Zn4Si2O7(OH)2 (space group Cm, No. 8)
functional: HSE06
calculated direct gap Eg^dir: 5.27 eV
calculated SOC-corrected band gap: 5.13 eV

SnF4 (space group P21/c, No. 14)
functional: r²SCAN+rVV10
calculated direct gap Eg^dir: 4.49 eV
calculated SOC-corrected band gap: 4.42 eV

Na4Al3Si3O12Cl (space group P-43n, No. 218)
functional: HSE06
calculated direct gap Eg^dir: 6.51 eV
calculated SOC-corrected band gap: 6.51 eV

ordered MgSn0.5Si0.5N2 (space group I-42m, No. 121)
functional: GW (G₀W₀@r²SCAN)
calculated direct gap Eg^dir: 3.58 eV
quasiparticle residue at the top of the valence band: 0.77
quasiparticle residue at the bottom of the conduction band: 0.81
calculated SOC-corrected band gap: 3.05 eV
calculated lowest direct bandgap including spin-orbit interaction: 3.58 eV

Cs2S (space group P63/mmc, No. 194)
functional: HSE06
calculated direct gap Eg^dir: 3.33 eV
calculated SOC-corrected band gap: 3.23 eV

C14H12Cl2Cu2N6 (space group C2/c, No. 15)
functional: HSE06
calculated direct gap Eg^dir: 2.64 eV
calculated SOC-corrected band gap: 2.40 eV

WSe2 (space group P-6m2, No. 187)
functional: HSE06
calculated direct gap Eg^dir: 2.01 eV
calculated SOC-corrected band gap: 1.46 eV
calculated lowest direct bandgap including spin-orbit interaction: 1.66 eV
experiment: WSe2 (P-6m2): optical gap = 1.74 eV (film, 1 layer, 0 K, photoluminescence of the neutral exciton); WSe2 (P63/mmc): smallest direct gap = 1.62 eV (spectroscopic ellipsometry)

YScO2S (space group P4mm, No. 99)
functional: HSE06
calculated direct gap Eg^dir: 4.48 eV
calculated SOC-corrected band gap: 4.36 eV

NaSr2MnH6 (space group Fm-3m, No. 225)
functional: HSE06
calculated direct gap Eg^dir: 3.09 eV
calculated SOC-corrected band gap: 3.06 eV

Na6CoSe4 (space group P63mc, No. 186)
functional: HSE06
calculated direct gap Eg^dir: 2.85 eV

Ba3CdU2S9 (space group P-3m1, No. 164)
functional: r²SCAN+rVV10
calculated direct gap Eg^dir: 1.16 eV
calculated SOC-corrected band gap: 0.99 eV

KTl2CdCl5 (space group Immm)
functional: r²SCAN+rVV10
calculated direct gap Eg^dir: 3.61 eV
calculated SOC-corrected band gap: 3.35 eV